Simulation summary

GeSn3O8 [P3] by PBEsol => crystal density 3.492 g/cm^3, average nearest-neighbor distance ⟨d_NN⟩ 1.853 angstrom, cell length a 5.513 angstrom, c-axis length 10.06 angstrom, mean Sn-site bond distance (CN = 4) 1.942 angstrom
EuOs4Sb12 [Im-3], +2% uniaxial strain along [111] by PBE (remark: doubtful) => electronic DOS in a window of about ±0.4 eV centered on the Fermi energy 0.568 states/eV per atom, spin polarization around the Fermi energy 27.77 %
PdNiSi2 [Pmc21], -0.8% uniaxial strain along [100] by PET-MAD-S 1.6 (machine-learned potential) => volume per atom 13 Å3/atom
VTaC2 [P-6], -1.2% biaxial strain in the (11-20) plane by PBE => c-axis length 5.813 angstrom, crystal density 9.702 g/cm^3, average nearest-neighbor distance ⟨d_NN⟩ 2.058 angstrom, shortest Ta nearest-neighbour distance 2.134 angstrom, maximum distance from Ta to its first-shell neighbors 2.229 angstrom, perpendicular strain ε_⊥ along the (11-20) normal 1.930 %
vacancy-ordered double perovskite Cs2TiCl6, at 2 GPa by TPSS => calculated minimum direct band gap 2.432 eV
CoPdNi2Si2Ge2 [Pm] by PET-OMat-S (machine-learned potential) => lowest zone-center optical phonon frequency (negative if imaginary) 111.3 1/cm
Bi2Te2Se [R-3m], -1.5% biaxial strain in the (0001) plane by PBE+D3(BJ) (remark: without LO-TO splitting) => maximum zone-center phonon frequency (no LO-TO splitting) 154 1/cm; vs expt.: Bi2Te2Se (R-3m): highest zone-centre phonon 155 cm⁻¹ (at 10 K, by Raman scattering, on a single crystal)
RuCoSi4 [R-3m] by RPBE => electronic DOS in a window of about ±0.2 eV centered on the Fermi energy 0.354 states/eV per atom